First-principles data

[GFN1-xTB (tight binding)] Ga5AlAs6 (space group Pm): cell volume per atom = 23.7 A^3/atom
[MS2] Ge4Sn (space group I-4m2): cell volume per atom = 25.2 A^3/atom
[GFN1-xTB (tight binding)] CaGa4O7 (space group #15), -2% [001] uniaxial strain: ΔE vs. the undeformed cell = 1.858 meV/atom, uniaxial stress (tension positive) = -2.215 GPa
[LDA] Al3InN4 (space group #221), -2% [110] uniaxial strain (remark: without LO-TO splitting): highest-frequency Γ mode without LO–TO splitting = 791 1/cm
[LDA] TiN: c44 = 178.2 GPa, Poisson's ratio νH in the Hill approximation = 0.230, longitudinal acoustic velocity (polycrystalline average) = 10.43 km s⁻¹, transverse wave speed cT in a polycrystalline solid = 6.177 km s⁻¹, Debye characteristic temperature from elastic data = 974.2 K; vs experiment: C44 170 GPa (cubic), Poisson's ratio 0.25, longitudinal speed of sound 9.4 km/s (Brillouin scattering), transverse speed of sound 5.72 km/s (Brillouin scattering), Debye temperature 650 K
[PBE+D3(BJ)] BeHgZn2Te4 (space group C2), +1.6% biaxial strain in the (001) plane (remark: doubtful: the cell isn't fully relaxed): harmonic mean of the directional hole effective masses = 0.188 m0, ΔE vs. the undeformed cell = 4.473 meV/atom, average in-plane stress (tensile positive) = 1.331 GPa
[HSE06] InBr (space group Cmcm): calculated minimum direct band gap = 1.533 eV; vs experiment: smallest direct gap 2.33 eV (2 K, polarised reflection)
[optB88-vdW] GaAl2As3 (space group #44): cell volume per atom = 23.7 A^3/atom
[PBE] InAlN2 (space group #156): electron effective mass = 0.15 m0
[r²SCAN+rVV10] CdHgSTe (space group P3m1): calculated Eg = 0.00 eV
[PET-OMAD-S (machine-learned potential)] InAl7P5As3 (space group #8): cell volume per atom = 21.9 A^3/atom
[PBEsol] hexagonal GeO2: relative energy vs. the P3221 polymorph = 0.00 meV/atom
[HSE06@PBE] InGaAl2Se6 (space group R3), +2% uniaxial strain along [11-20] (remark: doubtful: the step to a band edge, which was taken from another method's bands, may not hold here): calculated Eg = 0.87 eV
[LDA] WMo (space group Cmmm), +0.8% biaxial strain in the (100) plane: lowest Γ-point phonon frequency excluding acoustic modes (imaginary reported as negative) = 142.1 1/cm
[PBE] Sn2CdSeTe2 (space group P3m1): lowest Γ-point phonon frequency excluding acoustic modes (imaginary reported as negative) = 11.45 1/cm
[PBE] Pb5S3Te2 (space group R-3m), +1.6% biaxial strain in the (0001) plane, other dimensions held (remark: doubtful): harmonic mean of the directional hole effective masses = 0.152 m0
[r2SCAN] ZrTiN2O (space group #9), -3% biaxial (001) strain at constant perpendicular cell length: harmonic mean of the directional hole effective masses = 1.593 m0
[LDA] InGaO3 (space group #8): cell volume per atom = 11.8 A^3/atom; vs experiment: InGaO3 (P63/mmc): volume 11.42 Å³/atom (diffraction)
[PBEsol] ZnMnTe2 (space group #47), +0.75% isotropic strain within the (010) plane: density of states within about 0.4 eV of the Fermi energy = 0.305 states/eV per atom, largest on-site spin moment = 3.822 μ_B, ΔE vs. the undeformed cell = 0.741 meV/atom, average in-plane stress (tensile positive) = 0.803 GPa
[PBE] LiAgCl2 (space group R-3m), -1% uniaxial strain along [0001]: cell volume per atom = 19.7 A^3/atom
[rev-vdW-DF2] TaVN2 (space group #174) (remark: doubtful): density of states within about 0.4 eV of the Fermi energy = 0.247 states/eV per atom
[PBEsol] SrPbHf2O6 (space group #121): ρ_calc = 9.168 g cm⁻³, average nearest-neighbor distance ⟨dNN⟩ = 2.177 Å, cell parameter a = 5.723 Å, lattice parameter c = 8.269 Å, ⟨dNN⟩ (Hf site, 6-fold coordination) = 2.068 Å
[PBE] Ga3AlN3As (space group #156), using the In3AlN3As cell parameters: calculated Eg = 0.00 eV
[MACE-MPA-0 (machine-learned potential)] CdZnSnO4 (space group #74): lowest Γ-point phonon frequency excluding acoustic modes (imaginary reported as negative) = 55.53 1/cm
[PBEsol] GeC (space group #156), -1.5% isotropic strain within the (0001) plane: harmonic mean of the directional hole effective masses = 0.464 m0, ΔE vs. the undeformed cell = 8.471 meV/atom, average in-plane stress (tensile positive) = -7.847 GPa
[GLLB-SC] 2H-AlP, using the GaP cell parameters: electron effective mass = 0.33 m0
[PBE] HfTi4N5 (space group #166), uniaxial ε_[11-20] = +1.5%, ε⊥ = 0: calculated Eg = 0.00 eV
[MACE-MPA-0 (machine-learned potential)] LiZn3B (space group P6/mmm): lowest Γ-point phonon frequency excluding acoustic modes (imaginary reported as negative) = 32.53 1/cm
[PBEsol] VSiC2 (space group #156): cell volume per atom = 10.8 A^3/atom
[LAK] Li2RhScO4 (space group #164): cell volume per atom = 12.4 A^3/atom
[PBEsol] InSc4N5 (space group #87): formation enthalpy = -1.59 eV/atom
[LAK] HfZrTiSe6, sheet: calculated minimum direct band gap = 1.075 eV